DFT results

We ran GGA-PBE on the (110) surface of Cs2HgO2 (space group I4/mmm) (6.4 Å film) and found that its mean NN distance is 2.334 Å, its slab thickness between the outermost nuclei is 3.250 Å and its shortest interatomic distance is 1.990 Å. When a neutral N-site vacancy (site 7 of 8) in GeSi2N4 (space group No. 6) (supercell of 28 atoms) is calculated with GGA-PBEsol, the average outward relaxation of the first-neighbor shell around the defect is -0.129 Å and the maximum host-atom displacement is 0.160 Å. When rutile CrO2(001) (7.2 Å thin film) is calculated with r²SCAN, the largest local spin magnetic moment μ_spin is 2.777 μB. When tantalum tungsten sulfide (Ta2WS6) (space group No. 8) is calculated with PBE+D3(BJ), the a-axis lattice constant is 5.640 Å, the lattice parameter b is 9.770 Å, the c is 6.219 Å, the crystal density is 7.506 g/cm^3, the mean NN distance is 2.427 Å and the cell angle beta (conventional cell) is 107.6 deg. We ran HSE06@PBE on the (11-20) surface of SrFCl (space group P63/mmc) (4.1 Å film) and found that its valence band maximum below the vacuum level is 8.83 eV. We ran r²SCAN on a Ga dopant on a Hg site (site 1 of 4) in ordered Cd0.25Hg0.75Te (space group No. 25) (8.33% Ga doping) and found that its calculated highest occupied to lowest unoccupied eigenvalue gap is 0.000 eV. We ran r²SCAN on KAgSiO3 (space group No. 15) and found that its formation energy per atom is -1.94 eV per atom. When a sheet of HfSSe (space group P3m1) (1 layer) is calculated with DFT-LDA, the E_vac − E_CBM is 5.28 eV. We ran GGA-PBE on LiSbSe2 (space group No. 11) and found that its incompressibility is 24 GPa. We ran GGA-PBE on orthorhombic SrSnO3(100) (space group No. 62) (8.7 Å thin film) and found that its valence band maximum below the vacuum level is 5.98 eV. Measurements on SrSnO3 (Pnma) find an ionisation energy of 7.923 eV (film, 11 nm, in situ UPS). When a (001) surface slab of calcium germanide (CaGe) (thickness ≈ 8 Å, Gd substituted for the outermost Ca) is calculated with DFT-LDA (remark: doubtful), the electronic density of states near the Fermi level (within about 0.2 eV) is 0.818 states/eV per atom and the degree of spin polarisation around EF is -46.68 %. We ran DFT-LDA on a Cd dopant on a Ga site in chalcopyrite CuGaSe2 (on 1 of 8 sublattice sites) and found that its a-axis lattice constant is 5.520 Å, its c is 11.12 Å, its ⟨d⟩ from the doped site to its 4 NNs is 2.558 Å and its per-atom volume change ΔV/V0 is 0.970 %.